Crystal & Space group & System & expt. & Method & Remark & Highest-frequency Γ mode without LO–TO splitting [cm-1] \\
\hline
Pt2NCl & P-4m2 & - & - & GGA-PBEsol & without LO-TO splitting & 739 \\
rhombohedral Ge$_{5}$S$_{2}$Se$_{2}$Te & R$\bar{3}$m & - & - & PET-OMat-S (machine-learned potential) & without LO-TO splitting & 234 \\
Ta3Ge2Si4 & C2 & - & - & PET-OMat-S (machine-learned potential) & without LO-TO splitting & 381 \\
GaN & - & +1% uniaxial deformation along [0001] & unstrained GaN (P63mc): highest zone-centre phonon = 692 cm⁻¹ (300 K, inelastic x-ray scattering) & GGA-PBEsol & without LO-TO splitting & 668 \\
tetragonal Cd$_{2}$ZnS$_{2}$Se & I$\bar{4}$m2 & +1% biaxial strain parallel to (001), zero out-of-plane strain & - & Stillinger-Weber (force field) & without LO-TO splitting & 422 \\
tetragonal PdNi$_{2}$ & I4/mmm & - & - & EAM (force field) & without LO-TO splitting & 251 \\
monoclinic Hf$_{2}$Ti$_{3}$NbN$_{6}$ & C2/m & - & - & PET-MAD-S 1.6 (machine-learned potential) & without LO-TO splitting & 600 \\
TiSiN2O & Cc & on the lattice of GeSiN2O & - & GGA-PBE & without LO-TO splitting & 976 \\
monoclinic In$_{2}$Ga$_{3}$Al$_{3}$N$_{8}$ & Pm & - & - & PET-OMAD-S (machine-learned potential) & without LO-TO splitting & 781 \\
cubic LiRh$_{2}$As & Fm$\bar{3}$m & under 6 GPa pressure & - & GGA-PBEsol & without LO-TO splitting & 460 \\
ε-InSe & - & -2.4% biaxial strain parallel to (0001), zero out-of-plane strain & unstrained InSe (P-6m2): highest zone-centre phonon = 226 cm⁻¹ (Raman scattering) & PBE+D3(BJ) & without LO-TO splitting & 233 \\
tetragonal BaPd$_{2}$Bi$_{2}$ & P4/mmm & - & - & MACE-MPA-0 (machine-learned potential) & doubtful: it relaxed to a cell whose proportions differ from the given one's by over 8%; without LO-TO splitting & 150 \\
AlSb & - & -0.8% uniaxial deformation along [110] & unstrained AlSb (F-43m): highest zone-centre phonon = 319 cm⁻¹ (infrared reststrahlen reflectivity) & GGA-PBE & without LO-TO splitting & 307 \\
cubic AgAl$_{5}$S$_{8}$ & F$\bar{4}$3m & - & - & PET-OMat-S+D3(BJ) (machine-learned potential) & without LO-TO splitting & 474 \\
trigonal LuCuNBr & P3m1 & - & - & GGA-PBE & without LO-TO splitting & 588 \\
tetragonal SmMn$_{2}$Si$_{2}$ & I4/mmm & - & - & GGA-PBEsol & without LO-TO splitting & 390 \\
trigonal MgCdHgTe$_{3}$ & P3m1 & - & - & LDA & without LO-TO splitting & 266 \\
monoclinic SnGeSb$_{4}$Se$_{8}$ & P2/m & - & - & PET-OMat-S (machine-learned potential) & without LO-TO splitting & 192 \\
Mg2AgCd & Fm-3m & at 8 GPa & - & WC & without LO-TO splitting & 283 \\
PbZnTe2 & P-4m2 & - & - & GGA-PBEsol & without LO-TO splitting & 158 \\
rhombohedral Bi$_{2}$Se$_{3}$ & - & - & highest zone-centre phonon = 180 cm⁻¹ (bulk A1g(2) mode, cooled in He-flow cryostat, Raman scattering) & optB88-vdW & without LO-TO splitting & 175 \\
MgAl2H8 & - & sheet & - & r²SCAN & without LO-TO splitting & 2083 \\
cubic Na$_{3}$LiCl$_{4}$ & P$\bar{4}$3m & - & - & GGA-PBE & without LO-TO splitting & 295 \\
trigonal Zn$_{2}$SeTe & P3m1 & - & - & SevenNet-0 (machine-learned potential) & without LO-TO splitting & 185 \\
zinc-blende BN & - & under biaxial strain of +2% in the (001) plane & unstrained BN (zinc blende, F-43m): highest zone-centre phonon = 1055 cm⁻¹ (UV Raman) & GGA-PBE & without LO-TO splitting & 1002 \\
CuPt-ordered InGaP2 & R3m & - & InGaP2 (alloy, F-43m): highest zone-centre phonon = 372 cm⁻¹ (infrared transmission) & PET-MAD-S 1.6 (machine-learned potential) & without LO-TO splitting & 353 \\
rhombohedral CoCuSi$_{2}$As$_{2}$ & R3m & - & - & SevenNet-l3i5 (machine-learned potential) & without LO-TO splitting & 376 \\
MnF$_{2}$ & - & sheet & - & PBEsol+U & without LO-TO splitting & 379 \\
B2 CsCl & - & - & CsCl (Pm-3m): highest zone-centre phonon = 101 cm⁻¹ (film, far-infrared transmission) & PET-MAD-S 1.6 (machine-learned potential) & without LO-TO splitting & 95 \\
orthorhombic IrRu$_{3}$O$_{8}$ & Cmmm & - & - & MACE-MPA-0 (machine-learned potential) & without LO-TO splitting & 605 \\
Al3P2As & Imm2 & +2.4% biaxial strain in the (001) plane & - & LDA & without LO-TO splitting & 424 \\
orthorhombic Fe$_{3}$Ni$_{5}$Pt$_{8}$ & Amm2 & - & - & PET-OMat-S (machine-learned potential) & without LO-TO splitting & 274 \\